Computed values

YSc₂N₃ in P3̄m1 / PET-MAD-S 1.6 (machine-learned potential) / single-crystal elastic constant C44 147.1 GPa / Poisson's ratio (Voigt–Reuss–Hill average) 0.172 / polycrystalline longitudinal elastic wave velocity v_l 8.586 km s⁻¹ / v_t (polycrystal) 5.406 km s⁻¹ / Debye temperature (elastic) 765.5 K
TiTaNbCo₉ in P4mm / PET-OMat-S (machine-learned potential) / single-crystal elastic constant C44 155.0 GPa / Poisson's ratio (Voigt–Reuss–Hill average) 0.280 / polycrystalline longitudinal elastic wave velocity v_l 5.946 km s⁻¹ / v_t (polycrystal) 3.288 km s⁻¹ / Debye temperature (elastic) 478.5 K
Cd3SSeTe in P3m1 / PET-OMAD-S (machine-learned potential) / single-crystal elastic constant C44 12.01 GPa / Poisson's ratio (Voigt–Reuss–Hill average) 0.367 / polycrystalline longitudinal elastic wave velocity v_l 3.510 km s⁻¹ / v_t (polycrystal) 1.609 km s⁻¹ / Debye temperature (elastic) 176.0 K
Ga₃ScO₆ in R3 / GFN1-xTB (tight binding) / single-crystal elastic constant C44 34.34 GPa / Poisson's ratio (Voigt–Reuss–Hill average) 0.344 / polycrystalline longitudinal elastic wave velocity v_l 5.676 km s⁻¹ / v_t (polycrystal) 2.769 km s⁻¹ / Debye temperature (elastic) 428.8 K
HgZnSe₂ in P3m1 / PET-OMat-S (machine-learned potential) / single-crystal elastic constant C44 17.46 GPa
w-indium(III) nitride / r2SCAN / single-crystal elastic constant C44 50.60 GPa / Poisson's ratio (Voigt–Reuss–Hill average) 0.317 / Vickers hardness predicted by an empirical model 8.566 GPa / polycrystalline longitudinal elastic wave velocity v_l 5.559 km s⁻¹ / v_t (polycrystal) 2.881 km s⁻¹ / Debye temperature (elastic) 383.8 K; vs lab value: Vickers hardness = 11.2 GPa, Debye temperature = 660 K (298 K); InN (P63mc): C44 = 55 GPa (film, grazing-incidence inelastic x-ray scattering)
Cd₂MgN₂ in I4/mmm / MACE-MPA-0 (machine-learned potential) / single-crystal elastic constant C44 10.88 GPa
GaAlN₂ in P3m1 / PET-OMat-S (machine-learned potential) / single-crystal elastic constant C44 100.9 GPa / Poisson's ratio (Voigt–Reuss–Hill average) 0.233 / Vickers hardness predicted by an empirical model 17.57 GPa / polycrystalline longitudinal elastic wave velocity v_l 8.495 km s⁻¹ / v_t (polycrystal) 5.013 km s⁻¹ / Debye temperature (elastic) 739.5 K
wurtzite HgTe in P63mc / PBEsol (remark: doubtful) / single-crystal elastic constant C44 11.12 GPa / Poisson's ratio (Voigt–Reuss–Hill average) 0.359 / polycrystalline longitudinal elastic wave velocity v_l 2.732 km s⁻¹ / v_t (polycrystal) 1.281 km s⁻¹ / Debye temperature (elastic) 131.7 K; vs lab value: HgTe (F-43m): Poisson's ratio = 0.344 (isotropic average of measured elastic constants), longitudinal speed of sound = 2.76 km/s (298 K); HgTe (sphalerite, F-43m): Debye temperature = 141 K
Ge₃N₄ (germanium(IV) nitride) in P31c / PET-OMAD-S (machine-learned potential) / single-crystal elastic constant C44 80.42 GPa
HfWN2 in P-6 / PET-OMat-S (machine-learned potential) / single-crystal elastic constant C44 163.8 GPa / Poisson's ratio (Voigt–Reuss–Hill average) 0.281 / polycrystalline longitudinal elastic wave velocity v_l 5.894 km s⁻¹ / v_t (polycrystal) 3.256 km s⁻¹ / Debye temperature (elastic) 475.9 K
alpha-Mg3Bi2 in P-3m1 / SevenNet-l3i5+D3(BJ) (machine-learned potential) / single-crystal elastic constant C44 13.29 GPa / Poisson's ratio (Voigt–Reuss–Hill average) 0.401 / polycrystalline longitudinal elastic wave velocity v_l 3.172 km s⁻¹ / v_t (polycrystal) 1.289 km s⁻¹ / Debye temperature (elastic) 143.9 K; vs lab value: longitudinal speed of sound = 3.12 km/s (polycrystal, resonant ultrasound spectroscopy), transverse speed of sound = 1.522 km/s (polycrystal, resonant ultrasound spectroscopy), Debye temperature = 175 K (single crystal, calorimetric, T^3 term of low-temperature heat capacity)
Cd₂BiCl in R3m / PBE+D3(BJ) / single-crystal elastic constant C44 2.60 GPa
body-centered cubic molybdenum / PBE / single-crystal elastic constant C44 102.4 GPa / Poisson's ratio (Voigt–Reuss–Hill average) 0.299 / polycrystalline longitudinal elastic wave velocity v_l 6.451 km s⁻¹ / v_t (polycrystal) 3.453 km s⁻¹ / Debye temperature (elastic) 457.6 K; vs lab value: C44 = 110 GPa (single crystal, 293 K, ultrasonic), Poisson's ratio = 0.31 (bcc, 298 K), longitudinal speed of sound = 6370 m/s (bcc, 298 K), transverse speed of sound = 3.35 km/s (polycrystal, 295 K), Debye temperature = 423 K (compiled low-temperature limit)
Hg5S4Te in I-4m2 / PET-OMat-S (machine-learned potential) / single-crystal elastic constant C44 13.85 GPa / Poisson's ratio (Voigt–Reuss–Hill average) 0.373 / polycrystalline longitudinal elastic wave velocity v_l 2.918 km s⁻¹ / v_t (polycrystal) 1.313 km s⁻¹ / Debye temperature (elastic) 143.8 K
ScInGa₂O₆ in R3 / MACE-MPA-0 (machine-learned potential) / single-crystal elastic constant C44 69.90 GPa / Poisson's ratio (Voigt–Reuss–Hill average) 0.319 / polycrystalline longitudinal elastic wave velocity v_l 6.844 km s⁻¹ / v_t (polycrystal) 3.531 km s⁻¹ / Debye temperature (elastic) 525.1 K